## UNi4Zn (space group F-43m), +2.4% biaxial strain in the (001) plane
DFT-PBEsol results
reflectivity R(λ = 589 nm): 60.25 %
index of refraction n for 589 nm light: 3.694
imaginary refractive index (589 nm): 3.891
index of refraction n for 193 nm light: 1.308
imaginary refractive index (193 nm): 2.483

## O<sub>4</sub>TaY (space group P2<sub>1</sub>)
SevenNet-0+D3(BJ) (machine-learned potential) results
bulk modulus: 159 GPa

## AgAlTe<sub>4</sub>Ti (space group I-4), in the AgAlSnTe<sub>4</sub> lattice
BEEF-vdW results
computed band-gap energy: 0.7 eV

## Cu10AlIn (space group P-62m)
DFT-PBEsol results
average volume per atom: 12 Å3/atom

## BiCa<sub>2</sub>O<sub>6</sub>Pb (space group R3)
DFT-r2SCAN results
average volume per atom: 15 Å3/atom

## BrCsI (space group Cm), Cm ordering, 25% unlike pairs
MACE-MPA-0 (machine-learned potential) results
average volume per atom: 55 Å3/atom

## BaLiSSe<sub>2</sub>Y (space group Cmcm)
DFT-r2SCAN results
theoretical density: 4.609 g/cm3
avg. NN distance r<sub>NN</sub>: 2.643 Å
lattice parameter a: 4.217 Å
unit-cell edge length b: 13.89 Å
c: 10.41 Å
⟨d<sub>NN</sub>⟩ (Y site, 6-fold coordination): 2.836 Å

## Rh6CoNiAl8 (space group I4/mmm)
DFT-PBEsol results
average volume per atom: 13 Å3/atom

## Ge<sub>4</sub>NbTa<sub>2</sub>Ti<sub>3</sub> (space group Amm2), (001) biaxial strain, ε = -2%
SOGGA results
density of electronic states g(E) within roughly 0.2 eV on either side of the Fermi level: 0.334 states/eV per atom

## Ba3SSe2 (space group Immm)
DFT-r2SCAN results
computed direct gap E<sub>g</sub>,dir: 2.594 eV

## Al<sub>3</sub>MnNi<sub>2</sub>Y<sub>3</sub> (space group P-62m), (0001) biaxial strain, ε = -1.5%
PBEsol+SOC results
density of electronic states g(E) within roughly 0.2 eV on either side of the Fermi level: 0.730 states/eV per atom
max. atomic spin moment m<sub>s</sub>: 2.585 μ_B
max. abs. orbital moment on a single atom: 0.019 μ_B

## C<sub>32</sub>H<sub>34</sub>N<sub>2</sub>O<sub>2</sub>S<sub>2</sub> (space group P-1), pressurized to 4.5 GPa
DFT (LDA) results
remark: doubtful
m<sub>h</sub>* (harmonic average over directions): 4.030 m_e

## InMnNb<sub>2</sub> (space group P4/mmm), (001) biaxial strain, ε = -1%
DFT-r2SCAN results
perpendicular strain ε<sub>⊥</sub> along the (001) normal: 0.745 %

## tetradymite-type Sb2SeTe2 (space group R-3m), -2% biaxial strain in the (11-20) plane
SCAN+rVV10 results
computed band-gap energy: 0.0 eV
observed: unstrained Sb2SeTe2 (R-3m): band gap 0.34 eV (296 K, optical transmission)

## Li2CdPbO4 (space group P2/m)
DFT-HSE06 results
computed band-gap energy: 2.0 eV

## AmBr3 (space group P63/m)
DFT-PBEsol results
average volume per atom: 28 Å3/atom